Calculated properties

Ca$_2$V$_3$O$_8$ (C2/m) by DFT (r2SCAN) → net magnetization 0.23 μ_B/atom
AgCu (P4/mmm), -1.5% uniaxial deformation along [001] by DFT (r2SCAN) → volume 14.4 Å³ per atom
NiAs-type niobium(II) sulfide, (0001) biaxial strain, ε = +3% by DFT (r2SCAN) (remark: without LO-TO splitting) → highest optical phonon frequency at Γ 363 cm⁻¹
Ba$_3$SnTi$_2$O$_9$ (P4/mmm) by PET-OMat-S (machine-learned potential) → volume 13.7 Å³ per atom
KInP2S7 (C2), -3% biaxial strain in the (010) plane by DFT (r2SCAN) → m$_h$* (harmonic average over directions) 1.329 m0, strain energy per atom 7.505 meV/atom, average in-plane stress (tensile positive) -1.577 GPa
Hf$_8$C$_5$ (R-3m), under biaxial strain of +2% in the (0001) plane, other dimensions fixed by revTPSS → electronic DOS in a window of about ±0.4 eV centered on the Fermi energy 0.405 states/eV per atom
ZrSSe (P-6m2) by DFT (LDA) → volume 22.2 Å³ per atom
tetragonal silicon(IV) sulfide (I-42d) by PBE+D3(BJ) → volume 21.2 Å³ per atom; vs expt.: volume 21.34 Å³/atom (diffraction)
3R-calcium disilicide, (0001) biaxial strain, ε = +1.2% by DFT-PBE (remark: without LO-TO splitting) → highest optical phonon frequency at Γ 400 cm⁻¹; vs expt.: unstrained CaSi2 (layered Zintl phase, R-3m): highest zone-centre phonon 415 cm⁻¹ (powder, Raman spectroscopy)
Sc$_4$HfGeSi$_2$O$_{14}$ (Cm) by MACE-MPA-0 (machine-learned potential) → Voigt–Reuss–Hill shear modulus 46.91 GPa, polycrystalline Young's modulus (Hill) 125.1 GPa, Voigt-Reuss-Hill Poisson ratio ν$_{VRH}$ 0.334, polycrystalline longitudinal sound velocity 6.707 km/s, polycrystalline transverse sound velocity 3.350 km/s, Debye temperature (elastic) 477.9 K
silicon(IV) oxide (SiO$_2$) (Cmce) by HSE06@PBE → theoretical minimum direct energy gap 7.198 eV; vs expt.: SiO2 (P42/mnm): optical gap 8.75 eV (single crystal, 290 K, optical absorption threshold)
NaYIr$_5$Ag$_5$ (Cmm2), under 12 GPa pressure by DFT-PBEsol → lattice parameter a 5.189 angstrom, lattice parameter b 9.101 angstrom, c lattice constant 8.614 angstrom, ρ 13.16 g/cm³, mean nearest-neighbour distance 2.598 angstrom, minimum first-shell coordination distance d$_{min}$ of Na 2.708 angstrom